{"compound": "InAlO3", "space_group": "R3m", "method": "PBE+D3", "remark": "doubtful: it includes the strain energy of another functional's geometry", "ΔE_f [eV/atom]": -2.28}
{"compound": "Pb4HfZrTi2O12", "space_group": "Imm2", "method": "DFT-PBE", "ΔE_f [eV/atom]": -2.43}
{"compound": "InGaSe2", "space_group": "P3m1", "system": "freestanding sheet, 4-layer stack", "method": "r²SCAN+D3(BJ)", "electron effective mass [m_e]": 0.16}
{"compound": "LaSi2TaO8", "space_group": "I-4m2", "system": "neutral missing Si atom (v_{Si}) (site 2 of 2), 48-atom supercell, elemental reference states", "method": "optB88-vdW", "remark": "doubtful: it includes the strain energy of another functional's geometry", "defect formation enthalpy ΔH_f [eV]": 8.80}
{"compound": "Ge3SSeTe", "space_group": "Cm", "system": "(010) surface, 4.0 Å film", "method": "DFT-PBE", "calculated bandgap energy [eV]": 0.93}
{"compound": "HfZrN2", "space_group": "P-6m2", "system": "(11-20) face, film thickness 4.8 Å", "method": "DFT-PBEsol", "remark": "doubtful: it includes the strain energy of another functional's geometry", "surface energy [J/m2]": 2.75}
{"compound": "Hf4C3N", "space_group": "R-3m", "system": "(11-20) face, film thickness 8.1 Å", "method": "DFT-PBEsol", "electronic density of states near the Fermi level (within about 0.2 eV) [states/eV per atom]": 0.281}
{"compound": "InN", "system": "thin film exposing the (110) face, t ≈ 8 Å, outermost In atoms replaced with Y", "method": "DFT-PBEsol", "⟨d_NN⟩ [Å]": 2.257, "vertical distance between the top and bottom atoms [Å]": 6.550, "distance from a substituent to the closest unsubstituted atom of the slab [Å]": 2.238}
{"compound": "K3NaSe2O6", "space_group": "P-3", "method": "DFT-PBEsol", "Debye temperature Θ_D from the average sound velocity [K]": 271.1}
{"compound": "C16 Zr2Ni", "system": "(101) face, film thickness 6.0 Å", "method": "DFT-r2SCAN", "workfunction [eV]": 3.54}
{"compound": "Sn3Si", "space_group": "P3m1", "method": "PET-OMAD-S (machine-learned potential)", "ΔE_f [eV/atom]": 0.11}
{"compound": "Cs2O", "system": "thin film exposing the (11-20) face, t ≈ 8 Å, outermost Cs atoms replaced with K", "method": "DFT-r2SCAN", "ionization potential (IP) [eV]": 1.76}
{"compound": "MgCd3O4", "space_group": "Pm-3m", "method": "DFT-PBE", "remark": "doubtful: it includes the strain energy of another functional's geometry", "formation energy referenced to the Fm-3m phases of MgO and CdO [meV/atom]": 84.58}
{"compound": "TiS2", "space_group": "P-3m1", "system": "sheet, 4 layers", "method": "optB86b-vdW", "remark": "doubtful: the average over energy may be far from the value at the Fermi level itself, and can even change the other way", "electronic density of states near the Fermi level (within about 0.2 eV) [states/eV per atom]": 0.169}
{"compound": "Nb", "system": "(110) film, about 9 Å thick, with Au for the outermost Nb", "method": "DFT-PBE", "⟨d_NN⟩ [Å]": 2.793, "vertical distance between the top and bottom atoms [Å]": 6.796, "distance from a substituent to the closest unsubstituted atom of the slab [Å]": 2.824}
{"compound": "willemite-II Si3N4", "space_group": "I-43d", "system": "Al atom occupying a Si lattice site (Al_{Si}), 1-in-24 replacement", "method": "DFT-PBEsol", "calculated largest spacing between adjacent energy levels near the Fermi level [eV]": 3.901, "calculated HOMO-LUMO energy gap ΔE_HL [eV]": 0.000, "lab value": "undoped Si3N4 (cubic spinel, Fd-3m): band gap = 4.8 eV (powder, soft X-ray absorption and emission spectroscopy)"}
{"compound": "Ta2Nb2AsP3", "space_group": "Pmm2", "method": "PET-MAD-S 1.6 (machine-learned potential)", "Hill-averaged shear modulus G_H [GPa]": 100.0, "aggregate Young's modulus Y (VRH) [GPa]": 250.5, "Voigt-Reuss-Hill Poisson ratio ν_VRH": 0.253}
{"compound": "GeSiN2O", "space_group": "Cc", "system": "(010) face, film thickness 5.6 Å", "method": "HSE06@PBE", "calculated minimum direct energy gap [eV]": 3.449}
{"compound": "BaSr2Zr2Nb2O12", "space_group": "R3m", "method": "DFT (LDA)", "harmonic average of the effective mass of holes over crystal directions [m_e]": 1.306}
{"compound": "La2CdSnO6", "space_group": "P21/c", "method": "DFT-PBEsol", "K_0 [GPa]": 140}
{"compound": "1T-PtSe2", "system": "freestanding sheet, 2-layer stack", "method": "DFT-PBE", "electron affinity (EA) [eV]": 4.58}
{"compound": "Sr3Sn2O7", "space_group": "Cmcm", "system": "Nb atom occupying a Sn lattice site (Nb_{Sn}), 1-in-4 replacement", "method": "DFT-PBEsol", "substitutional energy [eV]": -2.60}
{"compound": "ZnSiN2", "space_group": "P3m1", "system": "neutral Si interstitial, 36-atom cell", "method": "WC", "calculated largest spacing between adjacent energy levels near the Fermi level [eV]": 0.552, "calculated HOMO-LUMO energy gap ΔE_HL [eV]": 0.552}
{"compound": "CrCo2Al", "space_group": "Fm-3m", "method": "PET-OMat-S (machine-learned potential)", "ΔE_f [eV/atom]": -0.25}
{"compound": "In2GaAs2Sb", "space_group": "Imm2", "system": "(010) face, film thickness 19.6 Å", "method": "PBEsol+D3(BJ)", "calculated minimum direct energy gap [eV]": 0.267}
{"compound": "HfTiSi2", "space_group": "P21/m", "system": "(010) surface, 3.7 Å film", "method": "DFT-PBE", "electronic density of states near the Fermi level (within about 0.2 eV) [states/eV per atom]": 0.681}
{"compound": "Ta2NbC3", "space_group": "Immm", "system": "(001) surface, 4.8 Å film", "method": "DFT-PBEsol", "workfunction [eV]": 4.39}
{"compound": "ZrSiC2", "space_group": "R3m", "system": "(11-20) surface, 6.6 Å film", "method": "DFT (LDA)", "ionization potential (IP) [eV]": 3.89}
{"compound": "Ge3Sb2SeS2Te3", "space_group": "Cm", "method": "PET-MAD-S 1.6 (machine-learned potential)", "highest Γ-point phonon frequency of the simulation cell [cm⁻¹]": 338.4}
{"compound": "α-Sn", "system": "(111) face, 18.8-Å-thick slab passivated with hydrogen", "method": "DFT-PBE", "remark": "doubtful", "electronic density of states near the Fermi level (within about 0.2 eV) [states/eV per atom]": 0.024}
{"compound": "PbSnSSe", "space_group": "Pmm2", "system": "neutral Pb vacancy, 32-atom cell, from the pure elements", "method": "DFT-PBEsol", "remark": "doubtful", "defect formation enthalpy ΔH_f [eV]": 1.46}
{"compound": "SnSi5Ge6", "space_group": "C2", "system": "Ga atom occupying a Sn lattice site (Ga_{Sn}), 1-in-4 replacement", "method": "DFT-PBE", "remark": "doubtful: it includes the strain energy of another functional's geometry", "substitutional energy [eV]": -0.20}